Relaxed structures from a DFT study of interstitial Ta in As2Se3 (C2/m)

They can include metastable forms and reference structures, such as a clean host or a free molecule. Learned potentials proposed many of the starting structures, and made any amorphous part.

A periodic cell (As40Se60Ta, charge +4, net moment 1 μB), relaxed in r2SCAN+rVV10:
101
Lattice="-13.6814 0 -0.0324 -6.0329 9.333 -9.487 -6.0329 -9.333 -9.487" pbc="T T T"
Se -13.869 -0.038 -18.673
As -16.223 -0.134 -17.73
Se -18.719 -0.071 -16.341
Se -11.86 1.871 -16.254
Se -11.845 -1.866 -16.185
Se -15.54 1.931 -15.922
Se -15.454 -1.836 -15.808
Se -22.312 0.016 -15.778
As -17.81 1.837 -15.039
As -17.715 -1.867 -14.899
As -10.915 3.752 -14.873
As -10.846 -3.739 -14.777
As -10.874 0.011 -14.825
As -20.954 -1.863 -13.675
As -14.145 -3.738 -13.612
As -14.137 0.02 -13.569
As -20.915 1.897 -13.643
As -13.973 3.736 -13.486
Se -9.508 -5.63 -12.7
Se -16.377 -3.737 -12.667
Se -9.502 -1.845 -12.699
Se -9.477 1.881 -12.651
Se -16.316 3.673 -12.655
Se -9.473 5.599 -12.658
Se -16.36 0.037 -12.644
Se -13.146 -5.637 -12.255
Se -13.143 -1.845 -12.253
Se -19.962 0.017 -12.262
Se -20.026 -3.74 -12.237
Se -13.086 1.877 -12.162
Se -19.93 3.745 -12.242
Se -13.043 5.598 -12.114
As -8.66 -7.608 -10.901
As -8.795 -3.737 -10.919
As -8.664 0.132 -10.903
As -15.623 -5.607 -10.837
As -15.62 -1.874 -10.832
As -8.667 3.792 -10.815
As -8.669 7.406 -10.814
As -15.565 1.773 -10.627
As -15.536 5.598 -10.568
Se -11.313 -3.736 -10.166
Se -11.059 -7.542 -9.888
Se -11.058 0.067 -9.888
Se -17.944 -5.601 -9.803
Se -17.942 -1.874 -9.804
Se -17.921 1.851 -9.753
Se -11.047 3.78 -9.84
Se -11.05 7.416 -9.838
Se -17.906 5.6 -9.743
Se -14.703 -7.453 -9.154
Se -7.883 -5.606 -9.199
Se -14.713 -3.738 -9.204
Se -7.886 -1.874 -9.195
Se -14.703 -0.018 -9.154
Se -7.831 1.899 -9.189
Se -7.823 5.597 -9.158
Se -14.706 3.737 -9.074
Se -14.703 7.459 -9.071
As -10.08 -5.938 -8.334
As -10.079 -1.532 -8.334
As -17.062 -3.734 -8.193
As -10.184 1.998 -8.246
As -10.183 5.597 -8.182
As -17.101 -7.433 -8.135
As -17.099 -0.033 -8.135
As -17.09 3.716 -8.1
As -17.092 7.481 -8.091
Ta -11.503 -3.735 -7.698
Se -12.685 1.935 -6.859
Se -5.855 -3.736 -6.781
Se -5.83 -0.006 -6.774
Se -12.652 5.597 -6.775
Se -12.904 -5.611 -6.736
Se -12.904 -1.857 -6.729
Se -5.816 3.729 -6.699
Se -9.507 -0.067 -6.439
Se -16.308 -5.59 -6.289
Se -16.309 -1.877 -6.292
Se -16.28 1.846 -6.297
Se -9.42 3.698 -6.323
Se -16.265 5.595 -6.278
Se -9.533 -3.735 -6.13
As -11.779 0.029 -5.551
As -4.886 -1.887 -5.392
As -11.683 3.723 -5.413
As -4.843 1.852 -5.342
As -11.198 -3.733 -4.376
As -14.886 -3.733 -4.165
As -14.883 -0.035 -4.155
As -14.925 3.721 -4.182
As -8.11 1.839 -4.081
As -7.94 -1.871 -3.996
Se -10.283 -1.806 -3.167
Se -3.446 -0.021 -3.165
Se -10.332 1.822 -3.156
Se -13.898 -1.883 -2.753
Se -13.927 1.843 -2.771
Se -7.051 -0.014 -2.674
As -9.527 0.08 -1.129
Se -11.887 0.01 -0.26

A periodic cell (As20Se30Ta, charge +3), relaxed in r2SCAN+rVV10 with forces of up to 0.11 eV/Å left:
51
Lattice="-0.8078 0 9.4708 6.8407 -9.333 0.0162 6.8407 9.333 0.0162" pbc="T T T"
Se 5.205 5.572 0.235
Se 5.107 1.89 0.341
Se 4.903 -5.575 0.42
Se 4.903 -1.949 0.418
Se 11.947 -0.076 0.358
As 2.659 -1.561 1.231
As 9.499 3.369 1.248
As 9.59 -3.761 1.333
As 9.52 -0.182 1.321
As 2.679 1.991 1.3
Ta 8.066 5.571 1.803
Se 7.01 -7.382 2.497
Se 7.009 -0.142 2.501
Se 7.12 -3.762 2.586
Se 6.677 3.749 2.835
Se 6.677 7.397 2.827
Se 3.219 -0.107 3.127
Se 10.061 1.916 3.145
Se 3.246 -3.761 3.313
Se 10.207 -1.828 3.313
Se 3.365 3.635 3.301
As 0.911 0.04 3.864
As 7.752 1.77 3.881
As 7.905 -5.631 4.01
As 7.907 -1.895 4.01
As 8.554 5.571 5.155
As 11.747 0 5.418
As 4.904 1.816 5.4
As 4.93 5.572 5.365
As 4.985 -5.607 5.461
As 4.986 -1.915 5.46
Se 9.557 -3.76 6.309
Se 2.652 -1.827 6.28
Se 9.519 0.029 6.344
Se 2.676 1.779 6.328
Se 9.49 3.639 6.295
Se 5.87 3.653 6.74
Se 5.87 7.493 6.739
Se 5.859 -7.448 6.827
Se 5.94 -3.761 6.81
Se 5.857 -0.073 6.826
As 10.325 -1.953 8.138
As 3.483 3.762 8.121
As 3.445 0.211 8.214
As 10.283 1.602 8.232
As 3.338 -3.762 8.303
Se 7.674 5.567 8.811
Se 1.023 0.088 9.101
Se 7.862 1.721 9.12
Se 7.927 -5.541 9.186
Se 7.927 -1.985 9.189

A periodic cell (As40Se60Ta, charge +3), relaxed in r2SCAN+rVV10:
101
Lattice="-13.6814 0 -0.0324 -6.0329 9.333 -9.487 -6.0329 -9.333 -9.487" pbc="T T T"
Se -13.898 -0.018 -18.67
As -16.262 -0.101 -17.732
Se -18.742 -0.077 -16.362
Se -11.879 1.875 -16.267
Se -11.865 -1.86 -16.2
Se -15.611 1.957 -15.923
Se -15.489 -1.829 -15.809
Se -22.337 0.016 -15.793
As -17.864 1.843 -15.046
As -17.752 -1.86 -14.921
As -10.936 3.76 -14.885
As -10.867 -3.733 -14.801
As -10.894 0.019 -14.843
As -20.937 -1.874 -13.657
As -14.167 -3.739 -13.63
As -14.183 0.023 -13.586
As -20.918 1.89 -13.62
As -14.031 3.741 -13.506
Se -9.516 -5.628 -12.722
Se -16.381 -3.729 -12.657
Se -9.505 -1.843 -12.716
Se -9.483 1.885 -12.655
Se -9.486 5.607 -12.65
Se -16.383 0.041 -12.614
Se -16.346 3.681 -12.631
Se -13.169 -5.637 -12.279
Se -20 -3.734 -12.255
Se -13.16 -1.833 -12.282
Se -19.968 0.006 -12.24
Se -13.109 1.886 -12.191
Se -19.969 3.741 -12.203
Se -13.088 5.6 -12.137
As -8.872 -3.736 -10.959
As -8.701 -7.588 -10.878
As -8.687 0.115 -10.892
As -15.629 -5.606 -10.836
As -15.614 -1.874 -10.835
As -8.694 3.785 -10.815
As -8.698 7.416 -10.81
As -15.578 1.763 -10.638
As -15.56 5.6 -10.584
Se -11.343 -3.741 -10.254
Se -11.09 -7.529 -9.884
Se -11.081 0.056 -9.911
Se -17.95 -5.591 -9.799
Se -17.939 -1.889 -9.806
Se -17.935 1.836 -9.759
Se -11.087 3.782 -9.831
Se -11.081 7.418 -9.831
Se -17.927 5.602 -9.748
Se -7.937 -5.585 -9.19
Se -14.706 -3.732 -9.205
Se -7.931 -1.882 -9.221
Se -7.868 1.897 -9.186
Se -7.843 5.603 -9.166
Se -14.715 -7.449 -9.139
Se -14.708 -0.01 -9.142
Se -14.726 3.747 -9.074
Se -14.725 7.464 -9.077
As -10.13 -5.867 -8.323
As -10.131 -1.6 -8.344
As -10.23 1.971 -8.259
As -17.062 -3.731 -8.191
As -10.208 5.599 -8.198
As -17.111 -7.431 -8.132
As -17.104 -0.03 -8.138
As -17.1 3.718 -8.112
As -17.103 7.486 -8.103
Ta -11.589 -3.733 -7.754
Se -12.717 1.939 -6.854
Se -5.861 -3.73 -6.804
Se -5.845 -0.009 -6.792
Se -12.668 5.598 -6.796
Se -12.957 -5.548 -6.668
Se -12.943 -1.906 -6.686
Se -5.837 3.732 -6.713
Se -9.562 -0.094 -6.457
Se -16.329 -5.596 -6.281
Se -16.326 -1.871 -6.285
Se -16.311 1.845 -6.315
Se -9.456 3.685 -6.333
Se -16.293 5.596 -6.299
Se -9.634 -3.729 -6.169
As -11.803 0.03 -5.56
As -4.904 -1.883 -5.405
As -4.866 1.855 -5.362
As -11.713 3.728 -5.432
As -11.243 -3.73 -4.369
As -14.91 3.729 -4.162
As -14.9 -3.728 -4.144
As -14.914 -0.011 -4.126
As -8.164 1.832 -4.095
As -8.005 -1.874 -4.017
Se -3.472 -0.015 -3.151
Se -10.315 -1.808 -3.142
Se -10.363 1.834 -3.127
Se -13.935 -1.861 -2.732
Se -7.09 -0.02 -2.696
Se -13.943 1.861 -2.743
As -9.547 0.094 -1.136
Se -11.909 0.023 -0.257

A periodic cell (As40Se60Ta, charge +5), relaxed in r2SCAN+rVV10:
101
Lattice="-13.6814 0 -0.0324 -6.0329 9.333 -9.487 -6.0329 -9.333 -9.487" pbc="T T T"
Se -13.851 0.022 -18.64
As -16.2 -0.013 -17.638
Se -11.803 -1.881 -16.175
Se -18.627 -0.012 -16.227
Se -11.848 1.818 -16.21
Se -22.25 0.066 -15.864
Se -15.397 -1.879 -15.747
Se -15.383 1.854 -15.723
As -10.867 3.626 -14.869
As -10.766 -3.727 -14.798
As -17.654 -1.882 -14.833
As -10.814 -0.042 -14.829
As -17.629 1.822 -14.84
As -14.181 -3.734 -13.692
As -14.123 0.078 -13.661
As -20.882 1.943 -13.563
As -14.092 3.749 -13.593
As -20.918 -1.814 -13.547
Se -9.49 -5.652 -12.71
Se -16.358 -3.738 -12.708
Se -9.484 -1.813 -12.711
Se -16.335 0.027 -12.686
Se -16.336 3.756 -12.661
Se -9.471 1.884 -12.609
Se -9.438 5.596 -12.592
Se -13.216 -5.63 -12.166
Se -13.231 -1.843 -12.169
Se -19.918 0.098 -12.248
Se -13.102 1.896 -12.233
Se -19.872 3.75 -12.162
Se -13.092 5.602 -12.191
Se -19.921 -3.734 -12.107
As -15.515 -5.683 -10.921
As -15.509 -1.792 -10.926
As -8.723 -7.599 -10.804
As -8.793 -3.735 -10.794
As -8.726 0.119 -10.807
As -15.514 1.95 -10.811
As -15.495 5.603 -10.824
As -8.694 3.785 -10.71
As -8.694 7.4 -10.707
Se -18.091 -5.772 -10.016
Se -18.101 -1.699 -10.007
Se -11.033 -7.48 -9.755
Se -11.037 0.003 -9.769
Se -17.874 1.939 -9.819
Se -11.026 3.737 -9.76
Se -17.871 5.603 -9.8
Se -11.025 7.462 -9.751
Se -11.101 -3.746 -9.702
Se -14.689 -7.485 -9.207
Se -7.716 -5.454 -9.236
Ta -19.215 -3.737 -9.25
Se -14.704 -3.731 -9.165
Se -7.729 -2.007 -9.231
Se -14.689 0.022 -9.215
Se -14.652 3.746 -9.172
Se -14.653 7.454 -9.167
Se -7.824 1.837 -9.149
Se -7.815 5.596 -9.096
As -16.999 -7.661 -8.211
As -17.001 0.2 -8.214
As -10.174 1.868 -8.159
As -16.999 3.813 -8.196
As -16.997 7.399 -8.197
As -10.234 -5.568 -8.093
As -10.23 -1.892 -8.089
As -10.178 5.591 -8.1
As -16.768 -3.731 -8.003
Se -12.527 -5.623 -6.829
Se -12.541 -1.851 -6.833
Se -12.608 1.87 -6.756
Se -5.993 -3.733 -6.663
Se -5.813 0.053 -6.72
Se -5.77 3.758 -6.688
Se -12.604 5.595 -6.738
Se -16.295 -5.557 -6.418
Se -16.292 -1.906 -6.417
Se -16.217 1.806 -6.375
Se -9.424 -3.729 -6.256
Se -9.367 0.003 -6.26
Se -9.371 3.728 -6.267
Se -16.187 5.607 -6.331
As -4.83 -1.753 -5.379
As -11.614 0.033 -5.375
As -11.629 3.734 -5.356
As -11.641 -3.735 -5.345
As -4.78 1.92 -5.341
As -8.053 -1.875 -4.101
As -14.854 -0.081 -4.081
As -8.064 1.799 -4.147
As -14.897 3.678 -4.067
As -14.822 -3.736 -4.026
Se -10.299 -1.882 -3.172
Se -10.288 1.837 -3.192
Se -3.442 -0.021 -3.123
Se -13.889 1.766 -2.771
Se -13.842 -1.889 -2.678
Se -7.059 -0.029 -2.73
As -9.482 -0.08 -1.326
Se -11.841 -0.065 -0.336

A periodic cell (As40Se60Ta, charge +5), relaxed in r2SCAN+rVV10:
101
Lattice="-13.6814 0 -0.0324 -6.0329 9.333 -9.487 -6.0329 -9.333 -9.487" pbc="T T T"
Se -13.669 0.171 -18.468
As -16.245 0.078 -17.559
Se -11.846 -1.866 -16.377
Se -18.546 0.027 -16.318
Se -11.85 1.963 -16.227
Se -15.417 -1.863 -15.771
Se -22.289 0.045 -15.776
Se -15.449 1.893 -15.802
As -10.856 -3.784 -14.937
As -10.85 0.05 -14.934
As -10.882 3.807 -14.912
As -17.593 -1.864 -14.791
As -17.67 1.931 -14.846
As -20.999 -1.868 -13.678
As -20.948 1.812 -13.653
As -14.117 -3.719 -13.648
As -14.112 -0.002 -13.64
As -14.13 3.698 -13.628
Se -16.373 -3.72 -12.734
Se -9.549 -1.867 -12.667
Se -16.368 0.002 -12.728
Se -16.375 3.727 -12.739
Se -9.506 -5.654 -12.619
Se -9.508 1.921 -12.619
Se -9.435 5.64 -12.582
Se -13.142 -5.587 -12.257
Se -19.956 -3.711 -12.304
Se -13.131 -1.862 -12.264
Se -19.957 -0.023 -12.304
Se -19.92 3.68 -12.284
Se -13.135 1.862 -12.248
Se -13.208 5.582 -12.173
As -8.959 7.467 -11.004
As -15.559 -1.859 -10.893
As -15.521 5.626 -10.91
As -8.732 -7.259 -10.783
As -15.571 -5.583 -10.845
As -8.736 -3.654 -10.798
As -8.733 -0.08 -10.797
As -15.569 1.86 -10.841
As -8.729 3.528 -10.782
Se -17.919 -1.863 -9.891
Se -11.038 -7.448 -9.783
Se -17.916 -5.618 -9.836
Se -11.076 -3.719 -9.826
Se -11.077 -0.014 -9.825
Se -17.915 1.889 -9.84
Se -11.036 3.715 -9.778
Se -18.011 5.746 -9.767
Se -11.019 7.467 -9.838
Ta -6.515 7.47 -9.749
Se -14.646 7.475 -9.294
Se -14.708 -7.454 -9.24
Se -7.861 -5.526 -9.169
Se -14.708 -3.727 -9.241
Se -7.861 -1.867 -9.185
Se -14.708 -0.004 -9.237
Se -7.86 1.796 -9.171
Se -14.707 3.731 -9.235
Se -7.633 5.436 -8.985
As -17.036 -3.668 -8.277
As -17.036 -0.055 -8.277
As -17.015 -7.344 -8.192
As -10.218 -5.519 -8.179
As -10.235 -1.868 -8.168
As -10.219 1.783 -8.18
As -17.013 3.617 -8.189
As -16.936 7.47 -8.199
As -10.218 5.529 -8.069
Se -12.639 -5.572 -6.772
Se -5.855 -3.709 -6.816
Se -12.64 -1.866 -6.795
Se -5.855 -0.016 -6.815
Se -12.63 1.839 -6.758
Se -12.505 5.581 -6.824
Se -5.821 3.637 -6.742
Se -16.26 -5.586 -6.374
Se -16.282 -1.865 -6.39
Se -16.259 1.856 -6.382
Se -9.401 -3.715 -6.335
Se -9.397 -0.022 -6.334
Se -9.407 3.71 -6.311
Se -16.259 5.555 -6.288
As -4.866 -1.864 -5.47
As -11.645 -3.722 -5.405
As -11.638 -0.013 -5.398
As -4.847 1.798 -5.426
As -11.618 3.664 -5.339
As -8.067 -1.863 -4.165
As -8.105 1.913 -4.156
As -14.909 3.784 -4.163
As -14.867 -3.842 -4.135
As -14.858 0.108 -4.131
Se -10.286 -1.867 -3.256
Se -10.35 1.881 -3.27
Se -3.397 -0.037 -3.097
Se -13.708 -1.865 -2.841
Se -13.883 1.92 -2.791
Se -7.18 0.026 -2.69
As -9.481 -0.026 -1.417
Se -11.982 -0.142 -0.275

A periodic cell (As20Se30Ta, charge +5), relaxed in r2SCAN+rVV10 with forces of up to 0.18 eV/Å left:
51
Lattice="-0.8078 0 9.4708 6.8407 -9.333 0.0162 6.8407 9.333 0.0162" pbc="T T T"
Se 8.349 1.856 0.129
Se 5.011 -5.66 0.344
Se 5.091 -1.942 0.373
Se 11.861 0.017 0.369
Se 5.082 5.649 0.377
Se 5.059 1.863 0.458
As 9.471 3.798 1.347
As 9.558 -3.842 1.375
As 2.73 -1.782 1.351
As 9.488 -0.119 1.435
As 2.701 1.863 1.372
Se 7.064 -7.479 2.646
Se 7.121 -3.787 2.723
Se 7.126 7.488 2.705
Se 7.115 3.837 2.85
Se 7.127 -0.128 2.854
Se 3.415 0.014 3.271
Se 10.265 1.853 3.298
Se 3.42 3.681 3.275
Se 3.486 -3.741 3.426
Se 10.322 -1.896 3.414
As 7.974 -5.669 4.088
As 1.13 0.036 4.059
As 8.055 1.862 4.127
As 7.982 5.682 4.25
As 7.999 -1.98 4.26
As 4.534 -2.175 5.074
As 4.575 5.851 5.135
As 4.7 -5.687 5.403
As 11.551 0.052 5.404
As 4.856 1.867 5.396
Se 9.236 -0.151 6.271
Se 9.223 3.869 6.283
Se 9.41 -3.804 6.403
Se 2.565 -1.822 6.401
Se 2.679 1.85 6.459
Se 5.657 -3.823 6.611
Se 5.664 7.528 6.634
Se 6.053 0.138 6.73
Se 6.021 3.612 6.705
Se 5.567 -7.491 6.943
Ta 7.935 1.854 7.114
As 3.341 -3.571 8.216
As 3.506 0.064 8.248
As 3.495 3.644 8.246
As 10.175 -2.04 8.263
As 10.424 1.842 8.444
Se 7.977 -5.615 9.191
Se 1.152 -0.019 9.17
Se 7.844 -1.929 9.309
Se 7.851 5.635 9.272

A periodic cell (As40Se60Ta, charge +5), relaxed in r2SCAN+rVV10:
101
Lattice="-13.6814 0 -0.0324 -6.0329 9.333 -9.487 -6.0329 -9.333 -9.487" pbc="T T T"
Se -13.887 -0.011 -18.644
As -16.235 -0.01 -17.7
Se -18.73 -0.023 -16.252
Se -11.883 1.863 -16.208
Se -11.835 -1.833 -16.14
Se -22.302 0.018 -15.853
Se -15.48 -1.905 -15.764
Se -15.466 1.86 -15.76
As -17.727 1.868 -14.981
As -17.754 -1.925 -14.919
As -10.851 0.042 -14.826
As -10.849 3.697 -14.826
As -10.831 -3.656 -14.7
As -21.135 -2.171 -13.906
As -14.145 -0.098 -13.71
As -14.195 3.815 -13.734
As -14.163 -3.778 -13.597
As -20.861 1.87 -13.63
Se -16.475 -0.192 -12.82
Se -16.49 3.928 -12.804
Se -9.528 -5.628 -12.65
Se -9.485 -1.86 -12.666
Se -9.498 5.586 -12.684
Se -16.388 -3.784 -12.621
Se -9.367 1.864 -12.592
Se -19.987 -3.787 -12.399
Se -13.18 -1.878 -12.281
Se -19.675 0.151 -12.31
Se -19.68 3.577 -12.29
Se -13.194 5.584 -12.299
Se -13.131 -5.608 -12.191
Se -13.332 1.851 -12.217
Ta -17.715 1.857 -12.015
As -8.717 -7.467 -10.768
As -15.562 -5.655 -10.814
As -8.677 -3.736 -10.779
As -15.652 -2.011 -10.766
As -15.634 5.742 -10.766
As -8.691 7.469 -10.781
As -8.605 0.02 -10.721
As -15.27 1.861 -10.689
As -8.601 3.704 -10.711
Se -10.932 -0.036 -9.886
Se -10.944 3.748 -9.893
Se -11.077 -7.464 -9.772
Se -17.934 -5.584 -9.812
Se -11.035 -3.737 -9.809
Se -17.96 -1.874 -9.78
Se -17.953 5.598 -9.79
Se -11.052 7.469 -9.816
Se -18.202 1.862 -9.536
Se -14.67 0.056 -9.254
Se -14.678 3.679 -9.255
Se -7.845 -5.606 -9.15
Se -14.719 -3.7 -9.167
Se -14.72 7.446 -9.155
Se -14.714 -7.457 -9.129
Se -7.803 -1.916 -9.137
Se -7.83 1.87 -9.062
Se -7.821 5.642 -9.133
As -17.07 -7.461 -8.201
As -10.191 -5.599 -8.208
As -17.077 -3.844 -8.165
As -10.158 -1.872 -8.215
As -17.142 3.784 -8.161
As -10.175 5.601 -8.219
As -17.07 7.589 -8.159
As -17.132 -0.034 -8.132
As -10.179 1.866 -8.137
Se -12.658 -1.83 -6.887
Se -12.679 1.857 -6.873
Se -12.678 5.551 -6.885
Se -12.693 -5.576 -6.766
Se -5.792 -3.76 -6.657
Se -5.685 -0.081 -6.655
Se -5.692 3.82 -6.657
Se -16.273 -5.635 -6.374
Se -9.428 -3.699 -6.26
Se -9.456 0.033 -6.322
Se -16.236 1.864 -6.342
Se -9.467 3.703 -6.33
Se -16.198 -1.881 -6.186
Se -16.206 5.602 -6.178
As -11.729 0.011 -5.472
As -11.737 3.716 -5.476
As -11.712 -3.678 -5.423
As -4.787 -1.939 -5.207
As -4.674 1.874 -5.211
As -15.107 -3.446 -4.418
As -8.129 -1.829 -4.115
As -14.928 0.095 -4.129
As -8.073 1.862 -4.08
As -14.925 3.625 -4.124
Se -3.5 0.024 -3.167
Se -10.35 -1.813 -3.124
Se -10.318 1.867 -3.112
Se -13.964 -1.827 -2.911
Se -7.095 0.005 -2.707
Se -13.926 1.859 -2.679
As -9.527 0.054 -1.324
Se -11.893 -0.03 -0.331

A periodic cell (As40Se60Ta, charge +4, net moment 1 μB), relaxed in r2SCAN+rVV10:
101
Lattice="-13.6814 0 -0.0324 -6.0329 9.333 -9.487 -6.0329 -9.333 -9.487" pbc="T T T"
Se -13.91 0.08 -18.63
As -16.305 0.098 -17.689
Se -18.708 0.066 -16.32
Se -11.822 -1.879 -16.244
Se -11.842 1.82 -16.211
Se -15.46 -1.799 -15.866
Se -22.271 -0.043 -15.86
Se -15.479 1.887 -15.846
As -10.809 -3.766 -14.889
As -17.689 -1.737 -14.882
As -10.814 -0.046 -14.875
As -17.727 1.916 -14.939
As -10.925 3.651 -14.808
As -21.19 2.162 -14.062
As -14.116 -3.783 -13.733
As -20.845 -2.054 -13.668
As -14.184 3.824 -13.709
As -14.093 -0.014 -13.609
Se -16.423 -3.754 -12.886
Se -19.856 3.913 -12.784
Se -9.481 -5.588 -12.712
Se -16.323 0.002 -12.749
Se -16.358 3.729 -12.675
Se -9.298 -1.761 -12.525
Se -9.363 1.785 -12.527
Se -9.509 5.588 -12.501
Se -13.156 -5.617 -12.329
Se -19.883 -3.896 -12.327
Se -19.861 -0.254 -12.316
Se -13.155 5.619 -12.301
Se -13.172 -1.939 -12.25
Se -13.189 1.862 -12.167
As -15.446 1.92 -10.956
As -15.573 -5.701 -10.918
As -15.569 5.613 -10.863
As -8.712 -7.434 -10.786
As -8.669 -3.801 -10.832
As -15.474 -1.829 -10.817
Ta -8.203 0.085 -10.83
As -8.823 4.05 -10.702
As -8.745 7.617 -10.71
As -20.303 2.343 -10.451
Se -10.779 0.008 -9.956
Se -17.92 -5.658 -9.903
Se -11.008 -3.71 -9.884
Se -11.076 -7.394 -9.839
Se -17.921 -1.97 -9.81
Se -17.966 1.779 -9.847
Se -11.079 3.743 -9.801
Se -17.923 5.579 -9.847
Se -11.094 7.517 -9.805
Se -14.695 -7.444 -9.262
Se -14.687 -3.757 -9.303
Se -7.746 -1.943 -9.267
Se -7.816 -5.634 -9.201
Se -14.656 -0.096 -9.242
Se -14.696 3.694 -9.245
Se -14.678 7.451 -9.22
Se -7.884 5.709 -9.089
Se -7.771 1.358 -8.633
As -17.043 -3.768 -8.415
As -17.036 -7.553 -8.276
As -10.153 -1.841 -8.338
As -10.17 -5.597 -8.193
As -17.053 3.743 -8.245
As -17.028 7.441 -8.232
As -16.992 -0.132 -8.129
As -10.469 1.847 -8.092
As -10.236 5.74 -8.068
Se -12.606 -1.97 -6.967
Se -12.626 -5.579 -6.89
Se -12.661 1.798 -6.924
Se -5.795 -3.862 -6.701
Se -5.772 -0.145 -6.67
Se -5.788 3.714 -6.72
Se -12.597 5.664 -6.66
Se -16.231 -1.883 -6.435
Se -16.245 1.808 -6.401
Se -16.24 5.54 -6.417
Se -9.381 -3.752 -6.276
Se -9.554 -0.023 -6.269
Se -9.391 3.756 -6.32
Se -16.238 -5.596 -6.143
As -11.662 -3.736 -5.485
As -11.827 -0.059 -5.52
As -4.739 -1.965 -5.372
As -4.743 1.831 -5.356
As -11.46 3.963 -5.136
As -8.131 -1.848 -4.165
As -8.118 1.83 -4.2
As -14.89 3.631 -4.19
As -14.953 -3.476 -4.149
As -14.872 0.011 -4.091
Se -10.345 -1.869 -3.168
Se -3.458 -0.023 -3.177
Se -10.337 1.822 -3.225
Se -7.115 -0.003 -2.767
Se -13.891 -1.805 -2.686
Se -13.905 1.851 -2.744
As -9.484 -0.056 -1.373
Se -11.874 0.005 -0.33

A periodic cell (As20Se30Ta, charge +4, net moment 1 μB), relaxed in r2SCAN+rVV10:
51
Lattice="-0.8078 0 9.4708 6.8407 -9.333 0.0162 6.8407 9.333 0.0162" pbc="T T T"
Se 5.179 -5.468 0.249
Ta 7.296 -3.734 0.327
Se 5.184 -1.997 0.254
Se 11.809 -0.002 0.325
Se 4.968 1.869 0.31
Se 4.858 5.599 0.367
As 2.721 -1.971 1.341
As 9.504 0.212 1.311
As 2.66 1.653 1.293
As 9.561 3.84 1.37
As 9.664 -3.734 1.573
Se 7.14 3.772 2.58
Se 7.139 7.428 2.576
Se 6.982 -7.555 2.663
Se 6.991 0.087 2.683
Se 6.786 -3.734 2.872
Se 10.131 -1.906 3.149
Se 3.28 3.773 3.133
Se 3.42 -3.732 3.235
Se 3.398 0.066 3.17
Se 10.243 1.806 3.189
As 1.13 -0.042 4.004
As 7.978 1.914 4.03
As 7.893 -5.74 4.062
As 7.914 -1.726 4.078
As 7.996 5.603 4.057
As 4.947 -5.679 5.54
As 4.952 -1.789 5.541
As 11.773 -0.073 5.483
As 4.937 1.94 5.469
As 4.906 5.599 5.486
Se 2.694 -1.823 6.239
Se 9.45 -3.734 6.283
Se 9.489 0.02 6.292
Se 2.655 1.841 6.284
Se 9.531 3.697 6.263
Se 5.878 -7.588 6.844
Se 5.884 0.121 6.846
Se 5.791 3.776 6.922
Se 5.787 7.424 6.917
Se 5.875 -3.734 6.953
As 3.326 -3.735 8.059
As 10.051 -1.868 8.121
As 3.41 0.066 8.146
As 3.219 3.723 8.113
As 10.248 1.795 8.174
Se 7.63 -5.805 8.986
Se 7.63 -1.661 8.989
Se 1.057 -0.099 9.144
Se 7.898 1.963 9.166
Se 7.873 5.599 9.209

A periodic cell (As40Se60Ta, charge +4, net moment 1 μB), relaxed in r2SCAN+rVV10:
101
Lattice="-13.6814 0 -0.0324 -6.0329 9.333 -9.487 -6.0329 -9.333 -9.487" pbc="T T T"
Se -13.838 0.016 -18.644
As -16.18 -0.016 -17.636
Se -18.623 -0.003 -16.255
Se -11.805 -1.892 -16.215
Se -11.864 1.802 -16.178
Se -15.404 -1.878 -15.778
Se -22.279 0.038 -15.836
Se -15.391 1.853 -15.759
As -17.647 -1.868 -14.867
As -17.628 1.836 -14.874
As -10.782 -3.729 -14.825
As -10.841 -0.063 -14.83
As -10.873 3.606 -14.831
As -14.069 -3.733 -13.57
As -14.051 0 -13.562
As -20.885 1.923 -13.583
As -14.075 3.723 -13.559
As -20.893 -1.831 -13.542
Se -9.449 -5.636 -12.687
Se -16.325 -3.737 -12.686
Se -9.447 -1.838 -12.679
Se -16.301 0.011 -12.672
Se -16.317 3.746 -12.651
Se -9.462 1.867 -12.614
Se -9.442 5.594 -12.607
Se -19.895 0.097 -12.258
Se -13.088 1.869 -12.167
Se -19.876 3.745 -12.189
Se -13.087 5.604 -12.186
Se -13.127 -5.595 -12.135
Se -19.885 -3.736 -12.101
Se -13.125 -1.874 -12.142
As -15.62 -5.648 -10.9
As -15.619 -1.813 -10.885
As -8.702 -7.578 -10.796
As -8.784 -3.742 -10.81
As -8.695 0.101 -10.801
As -15.516 1.933 -10.797
As -15.496 5.606 -10.82
As -8.69 3.78 -10.722
As -8.698 7.401 -10.722
Se -18.07 -5.793 -10.004
Se -18.094 -1.663 -10.022
Se -11.006 -7.459 -9.764
Se -11.005 -0.021 -9.774
Se -17.879 1.949 -9.809
Se -11.021 3.73 -9.774
Se -17.872 5.603 -9.804
Se -11.023 7.463 -9.768
Se -11.063 -3.739 -9.727
Se -14.735 -7.474 -9.177
Se -7.685 -5.478 -9.227
Ta -19.241 -3.721 -9.189
Se -7.697 -1.998 -9.233
Se -14.73 0.016 -9.185
Se -14.645 3.749 -9.177
Se -14.645 7.459 -9.172
Se -14.776 -3.728 -9.133
Se -7.808 1.849 -9.145
Se -7.805 5.6 -9.111
As -17.04 -7.658 -8.2
As -17.019 0.211 -8.194
As -10.154 1.881 -8.157
As -16.991 3.817 -8.2
As -16.994 7.401 -8.192
As -10.179 -5.577 -8.094
As -10.172 -1.886 -8.097
As -10.17 5.597 -8.111
As -16.837 -3.734 -7.996
Se -12.518 -5.616 -6.85
Se -12.527 -1.856 -6.862
Se -12.606 1.872 -6.773
Se -12.598 5.601 -6.759
Se -6.034 -3.735 -6.65
Se -5.832 0.075 -6.681
Se -5.771 3.764 -6.729
Se -16.342 -5.561 -6.418
Se -16.338 -1.911 -6.403
Se -16.237 1.829 -6.353
Se -9.374 0.007 -6.269
Se -9.377 3.728 -6.301
Se -16.192 5.599 -6.315
Se -9.411 -3.734 -6.243
As -11.643 -3.729 -5.376
As -11.619 0.028 -5.401
As -11.617 3.735 -5.385
As -4.848 -1.735 -5.347
As -4.802 1.945 -5.341
As -8.055 -1.855 -4.073
As -14.871 -0.072 -4.101
As -8.02 1.865 -4.068
As -14.861 3.683 -4.06
As -14.833 -3.743 -4.047
Se -10.289 -1.869 -3.156
Se -10.274 1.86 -3.178
Se -3.447 -0.004 -3.132
Se -13.872 1.757 -2.781
Se -13.849 -1.885 -2.716
Se -7.052 -0.001 -2.686
As -9.482 -0.056 -1.294
Se -11.849 -0.083 -0.328
